First-principles data

hybrid DFT (HSE06) gives LaVO2(IO3)4·H2O [P21] a calculated lowest direct bandgap of 4.33 eV, a calculated electronic band gap E_g with SOC included of 4.29 eV and a calculated lowest direct bandgap including spin-orbit interaction of 4.32 eV.
hybrid DFT (HSE06) gives Na2PoO2(OH)4 [#15] a calculated lowest direct bandgap of 3.17 eV, a calculated electronic band gap E_g with SOC included of 3.21 eV and a calculated lowest direct bandgap including spin-orbit interaction of 3.21 eV.
hybrid DFT (HSE06) gives antimony triselenide (Sb2Se3) [#11] a calculated lowest direct bandgap of 0.77 eV, a calculated electronic band gap E_g with SOC included of 0.40 eV and a calculated lowest direct bandgap including spin-orbit interaction of 0.66 eV. Experiment gives Sb2Se3 (Pnma) a band gap of 1.2 eV (300 K). Experiment gives Sb2Se3 (orthorhombic, Pnma) a smallest direct gap of 1.17 eV (298 K).
hybrid DFT (HSE06) gives C11H6AgNO4 [#2] a calculated lowest direct bandgap of 3.46 eV and a calculated electronic band gap E_g with SOC included of 3.37 eV.
hybrid DFT (HSE06) gives ZnNi2SbO6 [#146] a calculated lowest direct bandgap of 1.68 eV.
r2SCAN+rVV10 gives KGdMgSe3 [#63] a calculated lowest direct bandgap of 2.75 eV.
hybrid DFT (HSE06) gives TlBaNpS4 [#107] a calculated lowest direct bandgap of 1.49 eV.
hybrid DFT (HSE06) gives RbPmSe2 [#166] (remark: 4f levels left out) a calculated lowest direct bandgap of 3.30 eV.
hybrid DFT (HSE06) predicts that C30H20Cu4N2O16 [P-1] has a calculated lowest direct bandgap of 3.42 eV.
hybrid DFT (HSE06) predicts that C18H30N4S2 [#2] has a calculated lowest direct bandgap of 4.86 eV and a calculated electronic band gap E_g with SOC included of 4.82 eV.
r2SCAN+rVV10 predicts that RaSrMgSb2 [#36] has a calculated lowest direct bandgap of 1.01 eV and a calculated electronic band gap E_g with SOC included of 0.70 eV.
hybrid DFT (HSE06) gives C11H16Cu3N6OS3 [P-1] a calculated lowest direct bandgap of 2.22 eV.
hybrid DFT (HSE06) gives CaGa2Br8 [#12] a calculated lowest direct bandgap of 4.29 eV, a calculated electronic band gap E_g with SOC included of 4.15 eV and a calculated lowest direct bandgap including spin-orbit interaction of 4.15 eV.
hybrid DFT (HSE06) predicts that Fe2HfF8 [#121] has a calculated lowest direct bandgap of 4.19 eV and a calculated electronic band gap E_g with SOC included of 4.18 eV.
hybrid DFT (HSE06) gives CsPu(AsO4)2 [P-3] a calculated lowest direct bandgap of 2.63 eV.
hybrid DFT (HSE06) gives Rb2TlSbO4 [#82] a calculated lowest direct bandgap of 3.88 eV, a calculated electronic band gap E_g with SOC included of 3.57 eV and a calculated lowest direct bandgap including spin-orbit interaction of 3.76 eV.
hybrid DFT (HSE06) gives PbErInCl6 [#163] (remark: 4f levels left out) a calculated lowest direct bandgap of 4.31 eV.
r2SCAN+rVV10 predicts that SbSeF [#156] has a calculated lowest direct bandgap of 0.91 eV and a calculated electronic band gap E_g with SOC included of 0.80 eV.
hybrid DFT (HSE06) predicts that K4HCl2F [#10] has a calculated lowest direct bandgap of 5.68 eV and a calculated electronic band gap E_g with SOC included of 5.36 eV.
hybrid DFT (HSE06) gives KNp2S4 [P2/m] a calculated lowest direct bandgap of 1.04 eV.
hybrid DFT (HSE06) predicts that C13H10BrNO2 [#2] has a calculated lowest direct bandgap of 3.01 eV and a calculated electronic band gap E_g with SOC included of 2.95 eV.
hybrid DFT (HSE06) predicts that Cs2AgBaCl5 [#36] has a calculated lowest direct bandgap of 4.51 eV and a calculated electronic band gap E_g with SOC included of 4.46 eV.
hybrid DFT (HSE06) predicts that Rb2Pu3ZrO12 [#8] has a calculated lowest direct bandgap of 2.11 eV.
hybrid DFT (HSE06) gives MnGe3I8 [#166] a calculated lowest direct bandgap of 3.00 eV and a calculated electronic band gap E_g with SOC included of 2.76 eV.
hybrid DFT (HSE06) predicts that C16H13NO4S [#2] has a calculated lowest direct bandgap of 3.56 eV and a calculated electronic band gap E_g with SOC included of 3.44 eV.
hybrid DFT (HSE06) predicts that Zn4FeSe5 [#160] has a calculated lowest direct bandgap of 2.57 eV.
hybrid DFT (HSE06) predicts that YBi2O4Cl [#123] has a calculated lowest direct bandgap of 2.79 eV, a calculated electronic band gap E_g with SOC included of 2.20 eV and a calculated lowest direct bandgap including spin-orbit interaction of 2.61 eV. Experiment gives YBi2O4Cl (P4/mmm) a band gap of 2.5 eV (powder, diffuse reflectance).
hybrid DFT (HSE06) gives La2ScCrSe6 [#14] a calculated lowest direct bandgap of 1.21 eV.
hybrid DFT (HSE06) predicts that Tl3Bi2NpS6 [#12] has a calculated lowest direct bandgap of 1.32 eV.
r2SCAN+rVV10 gives KCuCdS2 [P2/c] a calculated lowest direct bandgap of 2.65 eV.
hybrid DFT (HSE06) gives NaInCr4S8 [F-43m] a calculated lowest direct bandgap of 1.90 eV.
hybrid DFT (HSE06) gives SrHf2F10 [#15] a calculated lowest direct bandgap of 9.04 eV, a calculated electronic band gap E_g with SOC included of 9.02 eV and a calculated lowest direct bandgap including spin-orbit interaction of 9.02 eV.